crystal	space group	case	method	volume per atom [Å^3/atom]	measured
Sc2AlHg	Fm-3m	-	PET-OMat-S (machine-learned potential)	20.9	-
Cs2NaAsF6	Fm-3m	-	DFT-LDA	16.2	-
CsNbF6	R-3m	-	r2SCAN meta-GGA	19.1	CsNbF6 (R-3): volume 18.22 Å³/atom (diffraction)
rock-salt SnSb	Fm-3m	-	DFT (PBEsol)	28.2	volume 28.79 Å³/atom (diffraction)
Mg2Pd3As	R-3m	-	r2SCAN meta-GGA	16.6	-
Pb3CdSe3Te	R3m	-	r2SCAN meta-GGA	28.9	-
CaVZnF6	P312	under biaxial strain of +2.4% in the (0001) plane	HSE06 hybrid DFT	13.6	-
TiGaSi	Cmcm	-	PET-OMat-S (machine-learned potential)	15.2	-
TiV2C2	C2/m	-	vdW-DF-cx	10.9	-
SnSi3	Pmmn	under biaxial strain of -0.75% in the (010) plane	DFT (PBEsol)	23.0	-
Cd2Zn2STe3	Pmm2	-	r2SCAN meta-GGA	29.2	-
PtAgBi2	P-3m1	-	AM05	23.9	-
BaPdAlGa	R3m	-	DFT (PBEsol)	24.6	-
Sn2TiTe6	P-3m1	-	r²SCAN+rVV10+SOC	31.0	-
InGa4PAs4	R3m	under 3 GPa pressure	GFN1-xTB (tight binding)	22.9	-
Tl3NbO4	Imm2	-	MACE-MPA-0 (machine-learned potential)	24.1	-